{"compound": "Ga2Si", "space_group": "C2/m", "system": "in the Ga2Al lattice", "method": "HSE06", "DOS within ~0.2 eV of E_F [states/eV per atom]": 0.358, "Fermi-surface average of v_F [10⁵ m/s]": 12.91}
{"compound": "GeSe2 (germanium diselenide)", "space_group": "I41/amd", "method": "HSE06", "DOS within ~0.2 eV of E_F [states/eV per atom]": 0.254}
{"compound": "NaRb2N", "space_group": "C2", "method": "MACE-MPA-0 (machine-learned potential)", "remark": "doubtful", "arithmetic mean of the Voigt and Reuss shear moduli [GPa]": 6.67, "aggregate Young's modulus Y (VRH) [GPa]": 17.60, "VRH Poisson's ratio": 0.318, "polycrystalline longitudinal sound velocity [km/s]": 2.983, "transverse elastic wave velocity in the polycrystal [km/s]": 1.540, "elastic Debye temperature θ_D [K]": 164.0}
{"compound": "BaSrSn2Se6", "space_group": "Amm2", "method": "LDA", "DOS within ~0.2 eV of E_F [states/eV per atom]": 0.281}
{"compound": "PdPtSn2S8", "space_group": "P-1", "system": "+1.2% (100) biaxial strain", "method": "PBEsol+DMFT", "computed E_gap [eV]": 0.59}
{"compound": "SrAgZnGa", "space_group": "R3m", "method": "PBEsol", "DOS within ~0.2 eV of E_F [states/eV per atom]": 0.536, "Fermi-surface average of v_F [10⁵ m/s]": 5.297, "arithmetic mean of the Voigt and Reuss shear moduli [GPa]": 22.03, "aggregate Young's modulus Y (VRH) [GPa]": 57.16, "elastic modulus C11 [GPa]": 104.2, "elastic modulus C12 [GPa]": 38.10}
{"compound": "BaAg2Al", "space_group": "R-3m", "method": "PBEsol", "elastic Debye temperature θ_D [K]": 203.5}
{"compound": "PtHg5", "space_group": "Cmmm", "method": "HSE06", "remark": "doubtful: it relaxed to a cell whose proportions differ from the given one's by over 8%", "formation energy per atom [eV atom⁻¹]": 0.10}
{"compound": "ordered Mg0.2Cd0.8S", "space_group": "Imm2", "method": "PET-OMat-S (machine-learned potential)", "bulk modulus K [GPa]": 54}
{"compound": "WSi2 (tungsten disilicide)", "space_group": "Fddd", "expt.": "WSi2 (I4/mmm): highest zone-centre phonon 450 cm⁻¹ (film, Raman scattering)", "method": "HSE06", "remark": "without LO-TO splitting", "highest Γ-point phonon frequency [cm⁻¹]": 420}
{"compound": "cubic perovskite RbZnF3", "space_group": "Pm-3m", "method": "r²SCAN", "directionally averaged lattice thermal conductivity κ_L at 300 K [W/m·K]": 3.660, "average κ_L at 300 K (isotopically pure) [W/m·K]": 3.686}
{"compound": "β-Ga2Se3", "space_group": "Cc", "system": "+1.6% biaxial strain in the (001) plane, other dimensions held", "method": "r²SCAN", "mean nearest-neighbor separation [Å]": 2.391, "d_min(Ga–first shell) [Å]": 2.344, "longest Ga bond length in the first coordination shell [Å]": 2.486}
{"compound": "ordered Ba0.5Sr0.5F", "space_group": "R-3m", "system": "+1.5% (0001) biaxial strain", "method": "r²SCAN", "softest optical mode frequency at q = 0 (negative if unstable) [cm⁻¹]": 74.55}
{"compound": "Ti4IrAu", "space_group": "P4/mmm", "method": "HSE06", "formation energy per atom [eV atom⁻¹]": -0.61}
{"compound": "GaAl5PAs5", "space_group": "P3m1", "system": "+1.2% (0001) biaxial strain", "method": "PBEsol", "remark": "doubtful", "ε_∞ (isotropic average)": 9.959, "long-wavelength index of refraction (isotropic average)": 3.156}
{"compound": "PtRh2Cu", "space_group": "Cmmm", "method": "MS-PBEl", "remark": "doubtful: it includes the strain energy of another functional's geometry", "formation energy per atom [eV atom⁻¹]": 0.02}